Simulation summary

## Mo4Cr4Re4Si23 (401) surface (space group No. 5), nonmagnetic calculation
r2SCAN results
vacuum work function: 4.51 eV

## CaMgSbCl (space group No. 166)
r²SCAN+rVV10 results
E_form: -1.58 eV per atom

## CrSn6Ge6Te13 (space group R3), (31-42) surface
r2SCAN results
r²SCAN adsorption energy of H: 0.34 eV
CO adsorption energy (r2SCAN): -0.77 eV
E_ads(H) − E_ads(CO) (r²SCAN): 1.10 eV

## Sc2Os (space group No. 139), compare: mixture
LDA results
LDA equilibrium volume: 18.99 A^3/atom
energy of formation ΔEf (DFT-LDA): -0.395 eV per atom

## LuScO3 (lutetium scandate) (space group No. 2)
r2SCAN results
cell volume per atom: 12.9 A^3/atom

## Ga2SeS (space group R3m)
HSE06+D3 results
E_form: -0.71 eV per atom

## ordered MgTe0.25Se0.75 (space group No. 160)
r²SCAN+rVV10 results
cell volume per atom: 27.8 A^3/atom

## Dy2CF2 (space group No. 129)
r²SCAN+rVV10 results
bulk modulus B: 120 GPa

## NbNi6Al (space group P4/mmm)
r2SCAN results
cell volume per atom: 11.5 A^3/atom

## ReMn3Co8Ge4 (space group No. 221)
r2SCAN results
E_form: -0.18 eV per atom

## beta-mercury sulfide
r2SCAN results
cell volume per atom: 26.0 A^3/atom
observed: volume 25.05 Å³/atom (diffraction)

## W2Be3Si (space group No. 63)
r2SCAN results
cell volume per atom: 10.9 A^3/atom

## K4Pd3S2 (space group No. 164)
r2SCAN results
cell volume per atom: 24.8 A^3/atom

## Ni(NO3)2 (nickel nitrate) (space group No. 2)
PBEsol results
shear modulus μ: 13 GPa
E: 29 GPa

## CuZn7Al7SnP8S8 (space group R3m)
r²SCANh results
calculated fundamental gap including spin–orbit effects: 1.81 eV
density ρ: 3.43 g/cc
E_hull (compound itself excluded from the hull): 22 meV per atom

## Zr3Si (space group No. 86)
r2SCAN results
calculated electronic band gap: 0.00 eV
observed: band gap 0 eV (Ti3P type, a metal, no gap)